First-principles data

## hexagonal cadmium telluride
r²SCAN+D3(BJ) results
calculated electronic band gap: 1.28 eV
experiment: CdTe (P63mc): band gap = 1.47 eV (film, UV-Vis absorption)

## Al3Ga3P2As4 (space group P3m1)
HSE06@PBE results
calculated electronic band gap: 1.77 eV

## diamond cubic Si (space group Fd-3m)
r2SCAN results
calculated electronic band gap: 0.78 eV
experiment: band gap = 1.14 eV (diamond)

## ordered Hf0.5Zr0.5NbO4 (space group Pmm2), (001) biaxial strain, ε = -0.5%
PW91 results
calculated electronic band gap: 0.00 eV

## C15 Ni2La (space group Fd-3m), (111) biaxial strain, ε = +1%
PBE results
calculated electronic band gap: 0.00 eV
experiment: unstrained Ni2La (phase not stated): band gap = 0 eV (a metal, no gap)

## Sr2InNbO6 (space group Fm-3m), on the lattice of Sr2InVO6
PBEsol results
calculated electronic band gap: 3.90 eV

## ordered Sc0.5In0.5N (space group R-3m), (0001) biaxial strain, ε = -1%
PBEsol results
calculated electronic band gap: 1.72 eV

## CuGaSSe (space group Cc), +1.5% biaxial strain in the (001) plane
PBE+D4 results
calculated electronic band gap: 0.22 eV
experiment: unstrained CuGaSSe (I-42d): optical gap = 1.92 eV (absorption)

## wurtzite boron arsenide (space group P6_3mc), (0001) biaxial strain, ε = +2.4%
LDA results
calculated electronic band gap: 0.97 eV
experiment: unstrained BAs (cubic (zinc blende), F-43m): band gap = 1.82 eV (single crystal, 300 K, UV-visible absorption)

## Zr2GeSiO8 (space group I-4)
HSE06@PBE results
calculated electronic band gap: 6.22 eV

## germanium disulfide (space group I-42d), in the SiS2 lattice
PBEsol+D3(BJ) results
calculated electronic band gap: 1.41 eV
experiment: unstrained GeS2 (phase not stated): band gap = 3.4 eV

## MnCrPSb (space group P3m1), in the CrMnPAs lattice
r2SCAN results
calculated electronic band gap: 0.00 eV

## BiSb3Se4Te2 (space group Pm), (001) in-plane biaxial strain of +3%, no out-of-plane cell relaxation
HSEsol results
calculated electronic band gap: 0.61 eV

## zinc-blende ZnS (space group F-43m)
GW (G₀W₀@PBE) results
calculated electronic band gap: 3.34 eV
experiment: band gap = 3.68 eV (zinc blende, direct, bulk)

## NaCl-type lanthanum nitride
r²SCAN+rVV10 results
calculated electronic band gap: 0.16 eV

## InAg2Au2 (space group P3m1), in the Au2Cu2In lattice
PBEsol results
calculated electronic band gap: 0.00 eV

## TaW2N3 (space group P-6m2), -1% biaxial strain in the (0001) plane
PBE results
calculated electronic band gap: 0.00 eV

## ordered In0.25Ga0.25Al0.5P (space group P-42m)
HSE06@PBE results
calculated electronic band gap: 2.21 eV

## AlRu2Nb (space group P4/mmm)
PBEsol results
calculated electronic band gap: 0.00 eV

## Nb4CN3 (space group Cmm2)
PBEsol results
calculated electronic band gap: 0.00 eV

## NiPdSi2 (space group Pmn2_1), shear strain of +1.8% between the [001] and [100] directions
r2SCAN results
calculated electronic band gap: 0.00 eV

## ZnPbSSe (space group P3m1)
LAK results
calculated electronic band gap: 1.28 eV

## trigonal lithium hexafluorozirconate
GW (G₀W₀@PBE) results
calculated electronic band gap: 10.95 eV

## NbTaSrBa3O9 (space group P3m1)
HSE06@PBE results
calculated electronic band gap: 5.04 eV